{"formula": "GdCo3B2", "sg": "P6/mmm", "xc": "r2SCAN meta-GGA", "pressure coefficient of the highest-frequency mode [cm-1/GPa]": 5.8, "Grueneisen coefficient of the highest-lying vibrational mode": 1.96, "lowest mode Grüneisen parameter γi, excluding modes below 50 cm-1": 0.65, "K [GPa]": 202}
{"formula": "Ce3Ni2B2N3", "sg": "I4/mmm", "xc": "r2SCAN meta-GGA", "pressure coefficient of the highest-frequency mode [cm-1/GPa]": 3.2, "Grueneisen coefficient of the highest-lying vibrational mode": 0.54, "lowest mode Grüneisen parameter γi, excluding modes below 50 cm-1": 0.49, "K [GPa]": 157}
{"formula": "Ag3Sn2Si3P6", "sg": "I-43m", "xc": "r2SCAN meta-GGA", "pressure coefficient of the highest-frequency mode [cm-1/GPa]": 6.2, "Grueneisen coefficient of the highest-lying vibrational mode": 1.00, "lowest mode Grüneisen parameter γi, excluding modes below 50 cm-1": -0.2, "K [GPa]": 76}
{"formula": "Ba3ZnON2", "sg": "P4/mmm", "xc": "r2SCAN meta-GGA", "pressure coefficient of the highest-frequency mode [cm-1/GPa]": 7.2, "Grueneisen coefficient of the highest-lying vibrational mode": 0.69, "lowest mode Grüneisen parameter γi, excluding modes below 50 cm-1": -0.4, "K [GPa]": 62}
{"formula": "pyrochlore Y2Zr2O7", "xc": "r2SCAN meta-GGA", "pressure coefficient of the highest-frequency mode [cm-1/GPa]": 4.4, "Grueneisen coefficient of the highest-lying vibrational mode": 1.00, "lowest mode Grüneisen parameter γi, excluding modes below 50 cm-1": -0.8, "K [GPa]": 177}
{"formula": "AgCO2", "sg": "P2_1/c", "xc": "r2SCAN meta-GGA", "pressure coefficient of the highest-frequency mode [cm-1/GPa]": 2.4, "Grueneisen coefficient of the highest-lying vibrational mode": 0.05, "lowest mode Grüneisen parameter γi, excluding modes below 50 cm-1": -0.1, "K [GPa]": 32}
{"formula": "CuMg3O4", "sg": "Cmmm", "xc": "r2SCAN meta-GGA", "pressure coefficient of the highest-frequency mode [cm-1/GPa]": 3.5, "Grueneisen coefficient of the highest-lying vibrational mode": 1.00, "lowest mode Grüneisen parameter γi, excluding modes below 50 cm-1": 0.89, "K [GPa]": 166}
{"formula": "stibnite Sb2S3", "sg": "Pnma", "xc": "r²SCAN+rVV10", "pressure coefficient of the highest-frequency mode [cm-1/GPa]": -0.8, "Grueneisen coefficient of the highest-lying vibrational mode": -0.06, "lowest mode Grüneisen parameter γi, excluding modes below 50 cm-1": -0.4, "K [GPa]": 25, "observed": "bulk modulus 27.2 GPa (300 K, synchrotron powder XRD)"}
{"formula": "HfP2S6", "sg": "Fdd2", "xc": "r²SCAN+rVV10", "pressure coefficient of the highest-frequency mode [cm-1/GPa]": 7.9, "Grueneisen coefficient of the highest-lying vibrational mode": 0.17, "lowest mode Grüneisen parameter γi, excluding modes below 50 cm-1": -0.1, "K [GPa]": 13}
{"formula": "LaPt4In", "sg": "F-43m", "xc": "r2SCAN meta-GGA", "pressure coefficient of the highest-frequency mode [cm-1/GPa]": 3.3, "Grueneisen coefficient of the highest-lying vibrational mode": 2.52, "lowest mode Grüneisen parameter γi, excluding modes below 50 cm-1": 2.1, "K [GPa]": 164}
{"formula": "WAl12", "sg": "Im-3", "xc": "r2SCAN meta-GGA", "pressure coefficient of the highest-frequency mode [cm-1/GPa]": 5.3, "Grueneisen coefficient of the highest-lying vibrational mode": 1.31, "lowest mode Grüneisen parameter γi, excluding modes below 50 cm-1": -0.2, "K [GPa]": 95}
{"formula": "Ba3LaIrO6", "sg": "R-3c", "xc": "r2SCAN meta-GGA", "pressure coefficient of the highest-frequency mode [cm-1/GPa]": 4.9, "Grueneisen coefficient of the highest-lying vibrational mode": 0.96, "lowest mode Grüneisen parameter γi, excluding modes below 50 cm-1": 0.4, "K [GPa]": 103}